Sn4GeSi7 (Cm), -2% uniaxial strain along [010] by DFT (r2SCAN) => theoretical band gap 0.0 eV
TaNbTiN3 (P-62c) by DFT (PBEsol) => theoretical band gap 0.0 eV
trigonal Cd₂Zn₂SeSTe₂ (P3m1) by optB88-vdW+U => theoretical band gap 0.6 eV
hexagonal Ba₂Au₂CS (P6̄m2), keeping the Ba₂Ag₂CS lattice by DFT (PBEsol) => theoretical band gap 0.0 eV
GaAlN2 (P3m1) by GW (G0W0 from PBEsol) => theoretical band gap 4.0 eV
Bi4PO4I (C2/m) by DFT (PBEsol) => theoretical band gap 0.2 eV
orthorhombic GeHfO₄ (Cmmm) by GW (G0W0 from PBE) => theoretical band gap 3.0 eV
cubic GeCo (Pm3̄m), treated as non-magnetic by DFT (PBE) => theoretical band gap 0.0 eV [experiment: GeCo (P213): band gap 0 eV (metallic, no gap)]